Computed values

Q: What does PBE give for SiIn in I-4m2?
A: The lattice parameter a is 5.390 angstrom, the c is 2.980 angstrom, the ρ is 5.481 g/cm^3, the mean NN distance is 2.796 angstrom and the shortest interatomic distance involving In is 2.796 angstrom.

Q: What does PBEsol give for Cu6Al5 in C2/c?
A: The lattice parameter a is 10.50 angstrom, the b-axis lattice constant is 6.703 angstrom, the c is 9.065 angstrom, the ρ is 5.473 g/cm^3, the mean NN distance is 2.444 angstrom and the interaxial angle β in the conventional cell is 100.8 °.

Q: What does PBE give for TiCo2Al2 in I4/mmm (+1% biaxial strain in the (001) plane)?
A: The lattice parameter a is 2.818 angstrom, the c is 16.96 angstrom, the ρ is 5.418 g/cm^3, the mean NN distance is 2.536 angstrom, the minimum first-shell coordination distance d_min of Co is 2.431 angstrom and the distance from cobalt to the furthest atom in its first coordination sphere is 2.903 angstrom.

Task: estimate the PBE result for CaCo3Si6 in Cmcm.
Answer: lattice parameter a 6.859 angstrom, b-axis lattice constant 22.28 angstrom and c 3.822 angstrom

Task: estimate the PBE+U result for Sr4Mn3F14 in P-62m.
Answer: lattice parameter a 6.836 angstrom and c 7.536 angstrom

Q: What does PBE give for rhombohedral BiFeO3 in R3c (at 3 GPa)?
A: The lattice parameter a is 5.584 angstrom, the c is 13.78 angstrom, the ρ is 8.378 g/cm^3 and the mean NN distance is 2.023 angstrom.
Measurements on BiFeO3 (R3c) at ambient pressure find a density of 8.31 g/cm³ (polycrystal, pycnometer). Measurements on BiFeO3 (rhombohedral distorted perovskite, R3c) at ambient pressure find a = 5.582, c = 13.869 Å (300 K, hexagonal setting, X-ray powder diffraction refinement).

Task: estimate the PBE result for Hf2VSb3 in Cmcm.
Answer: lattice parameter a 3.820 angstrom, b-axis lattice constant 10.04 angstrom and c 13.43 angstrom

Task: estimate the PBEsol result for Co3NiCu4 in C2 (+1% (100) biaxial strain).
Answer: lattice parameter a 4.978 angstrom, b-axis lattice constant 9.995 angstrom, c 4.352 angstrom, ρ 9.248 g/cm^3, mean NN distance 2.469 angstrom and minimum first-shell coordination distance d_min of Ni 2.460 angstrom

Task: estimate the LDA result for Ta3SnS6 in P6_3/mcm.
Answer: lattice parameter a 5.684 angstrom, c 14.33 angstrom, ρ 7.073 g/cm^3 and mean NN distance 2.477 angstrom

Task: estimate the PBEsol result for gamma-Y2Si2O7 in P2_1/c (-1.5% (001) biaxial strain).
Answer: lattice parameter a 4.637 angstrom, b-axis lattice constant 10.66 angstrom, c 5.660 angstrom, ρ 4.134 g/cm^3, mean NN distance 1.738 angstrom and minimum first-shell coordination distance d_min of O 1.625 angstrom
In experiments on unstrained Y2Si2O7 (γ, P21/c), the density is 4.04 g/cm³ (theoretical density).

Task: estimate the PBEsol result for Ag2SeP in R-3m.
Answer: lattice parameter a 3.787 angstrom, c 17.69 angstrom, ρ 7.385 g/cm^3 and mean NN distance 2.604 angstrom

Q: What does PBE give for Rb2MnS2 in Ibam?
A: The lattice parameter a is 7.145 angstrom, the b-axis lattice constant is 13.30 angstrom, the c is 6.420 angstrom, the ρ is 3.157 g/cm^3 and the mean NN distance is 2.820 angstrom.
Experiment gives it a = 7.119, b = 13.14, c = 6.295 Å (diffraction, on the paper's own axes).

Q: What does r2SCAN+D3(BJ) give for ZrSe2 in P-3m1 (at 3 GPa)?
A: The lattice parameter a is 3.729 angstrom, the c is 5.908 angstrom, the ρ is 5.815 g/cm^3, the mean NN distance is 2.668 angstrom and the avg. NN distance at the Zr site (6 neighbors) is 2.668 angstrom.
In experiments on ZrSe2 (CdI2 type, P-3m1) at ambient pressure, a = 3.77, c = 6.14 Å. In experiments on ZrSe2 (P-3m1) at ambient pressure, the density is 5.47 g/cm³.

Task: estimate the PBEsol result for Ba2TiPbO6 in Fm-3m.
Answer: lattice parameter a 8.257 angstrom, ρ 7.384 g/cm^3 and mean NN distance 2.175 angstrom

Q: What does PBE give for MoFeCo2P2 in P-62m (+2% [0001] uniaxial strain)?
A: The lattice parameter a is 5.738 angstrom, the c is 7.364 angstrom, the ρ is 7.869 g/cm^3, the mean NN distance is 2.237 angstrom, the minimum first-shell coordination distance d_min of P is 2.168 angstrom and the distance from phosphorus to the furthest atom in its first coordination sphere is 2.605 angstrom.

Q: What does PBE+D3(BJ) give for NbMoSe2S2 in P3m1 (-1.5% [1-100] uniaxial strain)?
A: The lattice parameter a is 3.253 angstrom, the c is 12.32 angstrom, the ρ is 5.984 g/cm^3, the mean NN distance is 2.464 angstrom, the minimum first-shell coordination distance d_min of Mo is 2.405 angstrom and the distance from molybdenum to the furthest atom in its first coordination sphere is 2.540 angstrom.